Simulation summary

InNaO (space group P4/mmm) / rVV10 / atomic volume 17.4 A^3/atom
ordered Ge₁.₅Si₁.₅N₄ (space group P-6), -2% [11-20] uniaxial strain / PET-MAD-S 1.6+D3(BJ) (machine-learned potential) / atomic volume 11.1 A^3/atom
Sr₂HfTiO₆ (space group I4/m), -1.5% (001) biaxial strain / SevenNet-l3i5+D3(BJ) (machine-learned potential) / atomic volume 12.6 A^3/atom
antifluorite Li₂S (space group Fm-3m), +1% (001) biaxial strain / WC / atomic volume 15.8 A^3/atom; vs lab value: unstrained Li2S (Fm-3m): volume = 15.62 Å³/atom (diffraction)